Compound & Space group & Case & experiment & Method & Result \\
\hline
CrO$_{4}$Ta & No. 65 & ε$_{biax}$ = -1% in the (001) plane & unstrained CrO4Ta (alloy, P42/mnm): band gap 2.82 eV (UV-vis diffuse reflectance) & PBEsol & theoretical energy gap 0.00 eV \\
H$_{2}$Ti & No. 139 & at the lattice parameters of ZrH$_{2}$ & - & PBE & DOS near E$_{F}$ (about ±0.2 eV) 0.437 states/eV per atom; mean Fermi velocity ⟨v$_{F}$⟩ 2.216 10⁵ m/s; direction-averaged Drude plasma frequency 2.592 eV; ab-plane unscreened plasma frequency 2.523 eV; unscreened plasma frequency along c 2.726 eV; ⟨ρλ⟩ (orientational average) 20.76 10⁻¹⁶ Ω m² \\